| Compound | Space group | Case | Theory | Remark | Cell volume per atom [Å³/atom] | experiment |
|---|---|---|---|---|---|---|
| Ta3Pd2 | I4/mmm | -2% biaxial strain in the (001) plane | PBEsol | - | 16.1 | - |
| NbLaCa$_2$O$_6$ | R3 | (0001)-plane biaxial strain: +1% | LDA | - | 13.9 | - |
| Fe$_5$Mn$_3$ | R32 | - | r2SCAN | - | 13.2 | - |
| Zr3SSeTe4 | #156 | (0001) biaxial strain, ε = -2% | LDA | - | 25.3 | - |
| Sr6SiGeO2 | Imm2 | - | r2SCAN | - | 25.7 | - |
| quartz (SiO$_2$) | P3$_2$21 | (0001)-plane biaxial strain: +2% | r2SCAN | - | 13.1 | unstrained SiO2 (P3221): volume 12.55 Å³/atom (diffraction) |
| Mo$_2$Ti$_3$ | R$\bar{3}$m | - | vdW-DF3-opt2 | - | 15.9 | - |
| ZrMoS4 | Pm | - | r2SCAN+D3(BJ) | - | 19.8 | - |
| ilmenite-type ZnSiO$_3$ | - | at a pressure of 10 GPa | PBEsol | - | 8.6 | ZnSiO3 (C2/c) at ambient pressure: volume 11.05 Å³/atom (diffraction) |
| Sr3Sc2O6 | I4/mmm | - | r2SCAN+rVV10 | - | 14.9 | - |
| MgRb$_2$CsBr$_5$ | Immm | (100)-plane biaxial strain: +0.75% | PET-MAD-S 1.6+D3(BJ) (machine-learned potential) | - | 36.7 | - |
| In2GaAlP4 | #156 | - | GFN1-xTB (tight binding) | - | 24.0 | - |
| Cd$_2$SSe | P$\bar{4}$m2 | - | HSE12 | - | 27.0 | - |
| AgSr$_2$O$_2$Cl | R$\bar{3}$m | - | PET-MAD-S 1.6 (machine-learned potential) | - | 22.2 | - |
| Al$_2$SeSBr$_2$ | P$\bar{1}$ | - | LDA | doubtful: it relaxed to a cell whose proportions differ from the given one's by over 8% | 25.3 | - |
| Al$_2$In$_5$As$_5$Sb$_2$ | R3m | - | r2SCAN | - | 28.7 | - |
| KICl$_2$ | P6$_3$/mmc | - | r2SCAN | - | 41.8 | KICl2 (P21/c): volume 33.47 Å³/atom (diffraction) |
| Zr$_3$SiSe | Cmcm | (001)-plane biaxial strain: +0.8% | HISS | - | 20.6 | - |
| Hf$_2$N | P4$_2$/mnm | - | PBEsol | - | 15.1 | - |
| CaSrNI | P$\bar{3}$m1 | - | r2SCAN+SOC | - | 24.8 | - |
| TaRuBi | F-43m | - | PET-MAD-S 1.6+D3(BJ) (machine-learned potential) | - | 20.0 | - |
| In3Al2P2Bi3 | R3m | - | HSE06 | - | 30.4 | - |
| Sn$_2$SiN$_4$ | P2$_1$/m | - | LDA | - | 13.9 | - |
| CdCN$_2$ | C2/m | - | rVV10 | - | 13.6 | CdCN2 (R-3m): volume 13.10 Å³/atom (diffraction) |
| TaTi$_2$S$_5$Se | P3m1 | at a pressure of 1.5 GPa | HSE06+D3(BJ) | - | 17.7 | - |
| CdNa$_2$I$_4$ | I$\bar{4}$2m | - | HSE06 | - | 48.8 | - |
| Al$_3$W | P4/mmm | - | HSE06 | - | 15.7 | - |
| Cs2SrMnI6 | Fm-3m | - | r2SCAN+rVV10 | - | 44.3 | - |
| NiSrSi$_2$ | C2/m | - | r2SCAN+rVV10 | - | 18.7 | - |
| hexagonal diamond Sn | P63/mmc | -1% biaxial strain in the (0001) plane | HSE06 | - | 34.6 | unstrained Sn (I41/amd): volume 27.06 Å³/atom (298 K, diffraction) |
| NiCu$_2$ScB | P4/mmm | - | r2SCAN | - | 12.4 | - |
| BiHgNaF$_6$ | P3 | - | PBEsol | - | 13.0 | - |